Simulation summary

We ran PET-MAD-S 1.6 (machine-learned potential) on orthorhombic ordered Si0.5Ge0.5 (Pmma, orthorhombic) and found that its mean atomic volume is 21.4 Å^3/atom.
We ran PET-OMat-S (machine-learned potential) on Lu2SiO5 (P21/c) (-1.5% biaxial strain in the (001) plane) and found that its mean atomic volume is 12.1 Å^3/atom. Experiment gives unstrained Lu2SiO5 (P21/c) a volume of 12.04 Å³/atom (diffraction).